RbClO3 (space group R3m, No. 160); revPBE+D3; ω_max(Γ) with LO-TO splitting: 968 cm⁻¹
hexagonal Sc3In; PBEsol; E_f: -0.33 eV per atom
Mn7SiO12 (space group I4_1/acd, No. 142); r2SCAN+D3 (remark: D3 may have made this false); E_f: -2.27 eV per atom; vs observed: formation enthalpy -4260 kJ/mol (braunite, 298.15 K)
CrF3 (space group R-3c, No. 167); optB86b-vdW; lattice parameter a: 4.899 Å; c-axis lattice parameter: 13.321 Å; vs observed: a = 4.986, c = 13.214 Å (time-of-flight neutron powder diffraction)
SrGe2 (space group P-3m1); PBE; lattice parameter a: 4.171 Å; c-axis lattice parameter: 5.182 Å; vs observed: a = 4.104, c = 5.165 Å (experimental value quoted from Evers et al.)
wolframite-type MgMoO4; r2SCANh; calculated band gap: 3.79 eV; vs observed: MgMoO4 (C2/m): optical gap 4.97 eV (the energy at which the edge's Urbach tails converge, from 100 to 500 K, by optical absorption, on a single crystal)
CrCl2 (space group Pnnm, No. 58); PBEsol; lattice parameter a: 5.958 Å; lattice parameter b: 6.497 Å; c-axis lattice parameter: 3.354 Å; vs observed: a = 5.957, b = 6.621, c = 3.48 Å (diffraction, on the paper's own axes)
Yb2Ni12P7 (space group P-6, No. 174); r2SCAN+rVV10; longitudinal wave velocity vl: 5.79 km/s; transverse sound speed cT: 2.93 km/s; TD: 426 K
cubic BaSnO3 (space group Pm-3m, No. 221); B3LYP; calculated band gap: 2.37 eV; vs observed: band gap 2.95 eV (cubic perovskite, single crystal, optical transmission)
KAsSe2 (space group Cc, No. 9), on the r2SCAN+rVV10 structure; PBE0; calculated band gap: 2.97 eV
K2B4O7 (space group P-1, No. 2); PBE0; calculated minimum direct energy gap: 7.35 eV
beta-K2SO4-type Ba2SiO4; LDA; volume: 15.1 Å^3/atom; vs observed: volume 15.84 Å³/atom (diffraction)
rutile MnF2, on the r2SCAN+U structure; r2SCAN+U with independent particles and HSE06's gap, at 589 nm; refractive index: 1.51; refractive index anisotropy (Δn): 0.0221; vs observed: refractive index 1.4 (single crystal, at 6000 nm), size of the birefringence 0.029 (at 632 nm)
half-Heusler TiNiSb; HSE06+D3; E_f: -0.67 eV per atom
BaCrO4 (space group Pnma); vdW-DF-cx; bulk modulus B: 54 GPa; vs observed: bulk modulus 53 GPa
orthorhombic CuFe2S3; PBE; volume: 18.1 Å^3/atom; vs observed: volume 18.59 Å³/atom (diffraction)
CsCl-type TlI (space group Pm-3m, No. 221); revTPSS; E_f: -0.61 eV per atom; vs observed: TlI (orthorhombic, Cmcm): formation enthalpy -123 kJ/mol, or -0.637 eV/atom (298 K)
Co3Al2Si3O12 (space group Ia-3d); RPBE; volume: 9.9 Å^3/atom; vs observed: volume 9.40 Å³/atom (diffraction)
Ca3Al2Si3O12 (space group Ia-3d, No. 230); r2SCAN0; ε(0): 8.2; vs observed: static permittivity 8.53 (grossular, 298 K)
rhombohedral SbI3 (space group R-3); AM05 (remark: it relaxed far from the starting structure); lattice parameter a: 7.601 Å; c-axis lattice parameter: 36.541 Å; vs observed: a = 7.5, c = 20.93 Å (DO5)
CdO (space group Fm-3m); revTPSS (remark: the same as its TO mode, since it is a metal in this method); longitudinal optical phonon frequency at the Γ point: 268 cm⁻¹; vs observed: zone-centre LO phonon 65.5 meV
Os2Si3 (space group Pbcn, No. 60); BEEF-vdW; calculated minimum direct energy gap: 0.86 eV; vs observed: band gap 2.3 eV (orthorhombic)
Na2Ti2Sb2O (space group I4/mmm); r2SCAN; site-resolved spin magnetic moment of Ti: 0.54 μ_B
santarosaite (CuB2O4); RPBE; calculated band gap: 0.84 eV; vs observed: optical gap 4.0 eV (roughly, the edge of charge-transfer absorption, at an unstated temperature)
zinc-blende ZnSe (space group F-43m); HSE06+D3; E_f: -0.83 eV per atom; vs observed: formation enthalpy -163 kJ/mol (298 K)
beta-K2CrO4; PBE; E_f: -2.04 eV per atom; vs observed: formation enthalpy -1403.7 kJ/mol (298 K)
chalcopyrite ZnGeAs2 (space group I-42d, No. 122); SCAN; bulk modulus B: 70 GPa
Tl4PbTe3 (space group I4/mcm, No. 140); revPBE+D3; E_f: -0.31 eV per atom
C15 ScIr2 (space group Fd-3m); PBEsol; E_f: -0.73 eV per atom; vs observed: formation enthalpy -198.9 kJ/mol, or -0.6872 eV/atom (powder, direct synthesis calorimetry)
cubic perovskite KMnF3; HSE06; G (polycrystalline average): 30.5 GPa; aggregate Young's modulus: 79.3 GPa; Poisson's ratio of a randomly oriented polycrystal: 0.301; second-order elastic constant C11: 119 GPa; second-order elastic constant C12: 40.0 GPa; second-order elastic constant C13: 40.0 GPa; vs observed: shear modulus 32.5 GPa (VRH average of elastic constants of Aleksandrov et al.), Poisson's ratio 0.294 (cubic perovskite, 298 K, Hill average of single-crystal elastic constants, ultrasonic pulse), C11 114.6 GPa (perovskite, single crystal, 298 K, Brillouin light scattering), C12 40.5 GPa (cubic, single crystal, Brillouin scattering)
B4C (space group Cm, No. 8); r2SCANh; G (polycrystalline average): 217 GPa; aggregate Young's modulus: 505 GPa; Poisson's ratio of a randomly oriented polycrystal: 0.164; vs observed: B4C (R-3m): shear modulus 190 GPa (300 K), Young's modulus 450 GPa; B4C (phase not stated): Poisson's ratio 0.17 (ceramic, hot-pressed, minor free carbon phase, pulse-echo ultrasound)
beta1-Ni3Si; LDA; bulk modulus B: 260 GPa